First-principles data

Y<sub>2</sub>CdS<sub>4</sub> thiospinel, -3% (001) biaxial strain; PBEsol; min. optical phonon freq. at Γ (imag. as negative): 45.32 cm⁻¹
AsTe [Fm-3m], +0.8% uniaxial strain along [111]; PBE; average volume per atom: 26.0 Å³/atom
Cu1 O2 Sn1, two-dimensional structure; PBE; a-axis lattice constant: 3.844 angstrom; average distance from each atom to its closest neighbor: 2.031 angstrom; thickness d from the bottommost to the topmost atom: 1.546 angstrom; shortest O–neighbor distance in the first coordination shell: 1.957 angstrom; maximum distance from O to its first-shell neighbors: 1.957 angstrom
Na2 Se1 Si1 Zn2 [P4mm], -3% (001) biaxial strain; LDA; theoretical band gap E<sub>g</sub>: 0.00 eV
Al3 As1 P1 Sb1 [Cm]; SevenNet-l3i5 (machine-learned potential); min. optical phonon freq. at Γ (imag. as negative): 84.94 cm⁻¹
ordered Na<sub>0.5</sub>Li<sub>0.5</sub>AlO<sub>2</sub> [C2/m]; GW (G0W0@PBEsol) (remark: doubtful: the step to a band edge, which was taken from another method's bands, may not hold here); theoretical band gap E<sub>g</sub>: 8.42 eV
ordered Ta<sub>5</sub>Ge<sub>1.5</sub>Si<sub>1.5</sub> [Fmm2]; PET-OMat-S (machine-learned potential); G<sub>Hill</sub>: 127.7 GPa; Hill Young's modulus E<sub>H</sub>: 317.1 GPa; isotropic Poisson ratio (VRH): 0.242; polycrystalline longitudinal elastic wave velocity v<sub>l</sub>: 5.301 km s⁻¹; polycrystalline shear wave velocity: 3.094 km s⁻¹; θ<sub>D</sub> from elastic constants: 401.9 K
HfZr2SiO8 [I-4]; WC; CBM effective mass: 2.71 m0
ordered TiAl<sub>0.5</sub>Ga<sub>0.5</sub>O<sub>3</sub> [R3], -1.5% (0001) biaxial strain; PET-OMat-S (machine-learned potential); strain energy: 5.652 meV atom⁻¹; average in-plane stress (σ<sub>xx</sub> + σ<sub>yy</sub>)/2 (tensile > 0): -5.873 GPa
Ga1 O3 Sc1 [Pm-3m]; revPBE; min. optical phonon freq. at Γ (imag. as negative): -214.4 cm⁻¹
ordered MgS<sub>0.5</sub>Se<sub>0.5</sub> [P6<sub>3</sub>mc]; SevenNet-l3i5 (machine-learned potential); average volume per atom: 25.0 Å³/atom
gamma-titanium aluminide [P4/mmm]; PBE; electronic DOS in a window of about ±0.2 eV centered on the Fermi energy: 0.918 states/eV per atom; mean Fermi speed: 3.637 10⁵ m/s; G<sub>Hill</sub>: 69.97 GPa; Hill Young's modulus E<sub>H</sub>: 174.2 GPa; single-crystal elastic constant C11: 197.1 GPa; single-crystal elastic constant C12: 60.32 GPa; vs experimental value: TiAl (L1_0 (gamma), P4/mmm): Young's modulus = 176.9 GPa (polycrystal, 298 K, single-phase, composition off-stoichiometric, as extruded, tensile test); TiAl (γ, P4/mmm): shear modulus = 75.7 GPa (298 K)
Co2 Fe5 [C2/m]; EAM (force field); G<sub>Hill</sub>: 73.85 GPa; Hill Young's modulus E<sub>H</sub>: 195.0 GPa; isotropic Poisson ratio (VRH): 0.320; polycrystalline longitudinal elastic wave velocity v<sub>l</sub>: 5.838 km s⁻¹; polycrystalline shear wave velocity: 3.004 km s⁻¹; θ<sub>D</sub> from elastic constants: 443.6 K
CoBr2 [P-3m1]; rVV10; min. optical phonon freq. at Γ (imag. as negative): 94.39 cm⁻¹
S2 Se2 Sn1 V1, two-dimensional structure; HSE06; maximum local spin moment: 1.344 Bohr magnetons
Sc3In2N5 [C2/m], -0.5% uniaxial strain along [001]; PBEsol; strain energy: 0.359 meV atom⁻¹; σ (uniaxial, tension positive): -1.710 GPa
rubidium graphite [P6/mmm], -1.5% (0001) biaxial strain; PBEsol (remark: doubtful); electronic DOS in a window of about ±0.2 eV centered on the Fermi energy: 0.233 states/eV per atom
zirconium disulfide, two-dimensional structure; MACE-MPA-0 (machine-learned potential) (remark: without LO-TO splitting); maximum zone-center phonon frequency (no LO-TO splitting): 312 cm⁻¹
Sr2MnS4 [I4/mmm], +3.6% biaxial strain in the (001) plane, other dimensions held; PBEsol (remark: doubtful); strain energy: 21.09 meV atom⁻¹
Nb1 O5 Ta1 [Pm], +1.5% (001) biaxial strain; PBEsol (remark: doubtful); orientationally averaged effective hole mass (harmonic average): 2.166 m0
LiNbO3-type zinc metagermanate, -1% (10-10) biaxial strain; LDA; theoretical lowest direct bandgap: 2.007 eV
Ag1 Co1 O4 [Amm2]; LDA (remark: doubtful: it includes the strain energy of another functional's geometry); formation enthalpy: -0.40 eV per atom
In2Ga5P7 [R3m]; r2SCAN; theoretical lowest direct bandgap: 1.393 eV
ordered CsPbCl<sub>1.5</sub>Br<sub>1.5</sub> [Pmmm], uniaxial [010] strain of +1.6%; PBEsol; maximum distance from Cl to its first-shell neighbors: 2.790 angstrom; average Poisson strain: -0.170 %
KLaZr2O6 [I-42m]; SevenNet-l3i5 (machine-learned potential) (remark: without LO-TO splitting); maximum zone-center phonon frequency (no LO-TO splitting): 765 cm⁻¹
selenium [P3<sub>1</sub>21], +1.5% (0001) biaxial strain; PET-OMat-S+D3(BJ) (machine-learned potential); average volume per atom: 25.8 Å³/atom; vs experimental value: unstrained Se (P3121): volume = 27.26 Å³/atom (diffraction)
Ir3 Ru4 [R-3m]; r2SCAN (remark: doubtful: it includes the strain energy of another functional's geometry); formation enthalpy: 0.01 eV per atom
ordered Ga<sub>0.875</sub>Al<sub>0.125</sub>P [P3m1], -3% (0001) biaxial strain; PBEsol; orientationally averaged effective hole mass (harmonic average): 0.293 m0; strain energy: 24.52 meV atom⁻¹; average in-plane stress (σ<sub>xx</sub> + σ<sub>yy</sub>)/2 (tensile > 0): -6.650 GPa
Eu1 N2 Sn1 [P3m1], -1% (10-10) biaxial strain; PBE; c: 5.970 angstrom; theoretical density: 6.803 g/cc; average distance from each atom to its closest neighbor: 2.166 angstrom; shortest Eu–neighbor distance in the first coordination shell: 2.319 angstrom; maximum distance from Eu to its first-shell neighbors: 2.503 angstrom; out-of-plane strain ε<sub>⊥</sub> for the (10-10) orientation: 1.204 %
B1 strontium oxide; r2SCAN; theoretical lowest direct bandgap: 3.846 eV; vs experimental value: smallest direct gap = 5.79 eV (NaCl structure, 2 K, at X)
Ba3 Nb2 O9 Sr1 [P6<sub>3</sub>/mmc], uniaxial [1-100] strain of -0.75%; PBEsol; orientationally averaged effective hole mass (harmonic average): 2.342 m0; strain energy: 0.401 meV atom⁻¹; σ (uniaxial, tension positive): -0.932 GPa
Al3 As5 In3 P1 [P3m1], +3% (0001) biaxial strain; LDA; average volume per atom: 25.5 Å³/atom